Simulation summary

With DFT (r2SCAN), we obtain for NaCuP [P6$_{3}$/mmc, no. 194] a V/N of 18.6 Å³ per atom. With rev-vdW-DF2, we obtain for lutetium carbodiimide [C2/m, no. 12] a V/N of 15.3 Å³ per atom. Experiment gives Lu2(CN2)3 (R32) a volume of 15.16 Å³/atom (293 K, diffraction).